Computed values

r2SCAN meta-GGA predicts that Al7NP6 (space group R3m) has a volumetric mass density of 2.431 g/cm³, an average nearest-neighbour interatomic distance of 2.261 Å, a lattice parameter a of 3.769 Å, a c of 64.77 Å and an average Al-site bond length (first coordination sphere) of 2.308 Å.

PET-OMAD-S (machine-learned potential) predicts that Ba2GeSe4 (space group P21/m) (+1% biaxial strain in the (100) plane) has a strain energy of 0.796 meV per atom and a ⟨σ∥⟩ (tension positive) of 0.351 GPa.

DFT-LDA predicts that Os3O6Br5Cl (space group Fmm2) has a density of states within about 0.4 eV of the Fermi energy of 0.680 states/eV per atom.

r2SCAN+rVV10 predicts that Ta4CdC2As (space group P-6m2) has a density of states within about 0.2 eV of the Fermi energy of 0.316 states/eV per atom.

revTPSS predicts that CaAu4Sn (space group F-43m) has an E_f of -0.41 eV atom⁻¹.

PET-OMat-S (machine-learned potential) predicts that K3NaAg2SbBi (space group Imm2) has a V/N of 34.3 Å³ per atom.

DFT (PBEsol) predicts that NiSeS (space group P2_13) has an E_f of -0.33 eV atom⁻¹.

DFT (PBEsol) gives RuSi (space group P63/mmc) a V/N of 14.0 Å³ per atom.

r2SCAN meta-GGA predicts that Co6BSnPb (space group P4/nmm) (remark: doubtful: it includes the strain energy of another functional's geometry) has an E_f of 0.23 eV atom⁻¹.

HSEsol predicts that Y2C electride (shear strain of +5.4% between the [0001] and [11-20] directions) has a calculated energy gap of 0.00 eV. Measurements on unstrained Y2C (R-3m) find a band gap of 0 eV (metallic, no gap).

MS0 predicts that Fe2TlTe3 (space group Cmcm) (spins up-down-up-down) (remark: doubtful) has an energy relative to the FM-initialized state of -33.80 meV per Fe atom.

DFT (PBEsol) gives Mn3Sn2 (space group Pnma) (shear strain of +1.8% between the [100] and [010] directions) a density of states within about 0.4 eV of the Fermi energy of 0.934 states/eV per atom, a spin polarisation in the vicinity of the Fermi level of -7.66 %, a largest atomic spin magnetic moment of 2.433 μB, a strain energy of 1.045 meV per atom and a shear stress σs of 1.195 GPa. When unstrained Mn3Sn2 (Pnma) is measured, the ordered moment is 3 μB (powder, for Mn, neutron diffraction at low temperature).

r2SCAN meta-GGA predicts that MgScAl6 (space group P4/mmm) (under biaxial strain of -1% in the (001) plane) has a calculated energy gap of 0.00 eV.

DFT (PBEsol) predicts that HT-TiPtGe has an E_f of -0.86 eV atom⁻¹.

HSE06 hybrid DFT predicts that Ta2Al3 (space group I4/mmm) has a calculated energy gap of 0.00 eV.

HISS+SOC predicts that V3Pb (space group Cmcm) has a density of states within about 0.2 eV of the Fermi energy of 0.473 states/eV per atom.